Task: estimate the HSE06@PBE result for In4TeSeS2 (Cm, No. 8).
Answer: calculated Eg^dir 1.203 eV

Task: estimate the PBEsol result for a (10-10)-oriented wurtzite ZnTe surface (P63mc, No. 186) (t_film = 7.4 Å).
Answer: calculated Eg^dir 1.765 eV
Experiment gives ZnTe (P63mc) a band gap of 2.3 eV (nanostructure, micro-photoluminescence of single nanowires at room temperature).

Task: estimate the PBE+D3(BJ) result for a 2D sheet of hafnium zirconium selenide (HfZr3Se8) (P-3m1, No. 164) (1 layer thick).
Answer: calculated Eg^dir 0.392 eV

Q: What does PBE give for a (110)-oriented HfSiO4 surface (I41/amd, No. 141) (t_film = 9.3 Å)?
A: The calculated Eg^dir is 4.585 eV.

Q: What does HSE06@PBE give for a 2D sheet of cadmium chloride (CdCl2) (P-4m2, No. 115) (1 layer thick)?
A: The calculated Eg^dir is 5.015 eV.
When bulk CdCl2 (R-3m) is measured, the band gap is 6.4 eV (single crystal, near-normal-incidence reflectance).

Task: estimate the HSE06@PBE result for BaCO3 (R3m, No. 160).
Answer: calculated Eg^dir 6.314 eV

Q: What does RPBE give for a 2D sheet of FeOCl-type TiNBr (1 layer thick)?
A: The calculated Eg^dir is 0.629 eV.

Q: What does HSE06@PBE give for a 2D sheet of indium gallium sulfide (InGaS2) (R3m, No. 160) (number of layers: 2)?
A: The calculated Eg^dir is 2.262 eV.

Q: What does PBE+D4 give for a (11-20)-oriented Ga3AlAs3Sb surface (P3m1, No. 156) (t_film = 8.3 Å)?
A: The calculated Eg^dir is 1.381 eV.

Q: What does PBE+D3(BJ) give for lithium gallium aluminum oxide (Li3Ga2AlO6) (C2/m, No. 12)?
A: The calculated Eg^dir is 4.692 eV.

Task: estimate the PBE result for the (11-20) surface of Pb3S2Se (P-3m1) (4.2 Å film).
Answer: calculated Eg^dir 1.909 eV

Q: What does SCAN give for a (010)-oriented BeCd2SSe2 surface (Imm2, No. 44) (t_film = 18.4 Å)?
A: The calculated Eg^dir is 1.575 eV.